First-principles data

Calculations on cubic AgCu2In [F-43m] (P = 6 GPa) with PET-OMat-S (machine-learned potential) yield a volume of 15.1 Å³/atom.
With GGA-PBEsol, we obtain for orthorhombic Sn2Si5Ge7 [Imm2] (Imm2 ordering, 48% unlike pairs) a volume of 23.1 Å³/atom.
With GGA-PBE, we obtain for trigonal NiCuAl [P3m1] a volume of 12.6 Å³/atom.
Calculations on wurtzite GaP [P63mc] (+4.5% biaxial strain in the (11-20) plane) with PBE+D3(BJ) yield a volume of 22.1 Å³/atom. In experiments on unstrained GaP (F-43m), the volume is 20.24 Å³/atom (diffraction).
Calculations on AgCu3Ni2Sn2 [Amm2] (at 12 GPa) with DFT-LDA yield a volume of 12.8 Å³/atom.
With PET-OMat-S (machine-learned potential), we obtain for thortveitite-type Mg2As2O7 [C2/m] (+1% uniaxial strain along [100]) a volume of 12.4 Å³/atom. In experiments on unstrained Mg2As2O7 (C2/m), the volume is 11.77 Å³/atom (diffraction).
Calculations on cubic dicadmium stannate with GGA-PBE yield a volume of 14.4 Å³/atom. When Cd2SnO4 (Pbam) is measured, the volume is 12.51 Å³/atom (diffraction).
With GGA-PBEsol, we obtain for tetragonal CoPdGeSi [P4mm] a volume of 13.2 Å³/atom.
With rev-vdW-DF2, we obtain for orthorhombic CoZrH3 [Cmcm] (spin-paired calculation) a volume of 7.8 Å³/atom.
With PET-OMAD-S (machine-learned potential), we obtain for trigonal Zr4In2BO [P-3m1] (P = 6 GPa) a volume of 17.1 Å³/atom.
With GGA-PBE, we obtain for YGaAlN3 [Imm2] (at 4 GPa) a volume of 11.0 Å³/atom.
Calculations on CuZr [Cmcm] with GGA-PBEsol yield a volume of 16.9 Å³/atom.